First-principles data

According to PBE, GdAgGe [P-62m] has an enthalpy of formation of -0.66 eV per atom. At the r²SCANh level, chalcopyrite ZnSnP2 [I-42d] shows an enthalpy of formation of -0.29 eV per atom. When ZnSnP2 (I-42d) is measured, the formation enthalpy is -86.6 kJ/mol. According to rVV10, PtAs2 [Pa-3, no. 205] has a longitudinal sound velocity of 4.75 km s⁻¹, a transverse sound velocity of 2.77 km s⁻¹ and a ΘD of 338 K. Measurements on PtAs2 (Pa-3) find a Debye temperature of 325 K (approximate). At the r²SCAN0 level, crocoite (PbCrO4) shows a mean atomic volume of 14.6 Å^3/atom. In experiments on PbCrO4 (P21/c), the volume is 14.67 Å³/atom (diffraction). At the BLYP level, rutile MnF2 (remark: in its own antiferromagnetic order) shows a magnetic moment of 0.00 μB per atom. According to HISS, monoclinic LaPO4 (geometry: r2SCAN) has a theoretical smallest direct band-gap energy Eg,dir of 8.60 eV. In the lab, it shows an optical gap of 8.0 eV (host exciton creation energy near 10 K). According to revPBE+D3, Bi2MnTe4 [R-3m] (remark: D3 may have made this false) has a bulk modulus B of 44 GPa. At the r²SCAN0 level, YbB6 [Pm-3m, no. 221] shows a mean atomic volume of 10.0 Å^3/atom. According to r²SCANh, Fe2GeO4 [Fd-3m, no. 227] has a theoretical band gap Eg of 1.46 eV. As measured, Fe2GeO4 (Fd-3m) has an optical gap of 2.3 eV (spinel, single crystal, approximate, optical absorption edge). According to revPBE+D3, rutile TiO2 has a mean atomic volume of 10.4 Å^3/atom. In the lab, it shows a volume of 10.41 Å³/atom (diffraction). According to PBE, Sr3Cu2Sc2O5S2 [I4/mmm, no. 139] has a length of lattice vector a of 4.091 Å and a length of lattice vector c of 26.189 Å. Measurements on it find a = 4.07, c = 26.02 Å (powder X-ray diffraction). At the B3LYP level, AlB2-type TiB2 [P6/mmm, no. 191] shows a mean atomic volume of 8.6 Å^3/atom. Measurements on TiB2 (P6/mmm) find a volume of 8.59 Å³/atom (diffraction).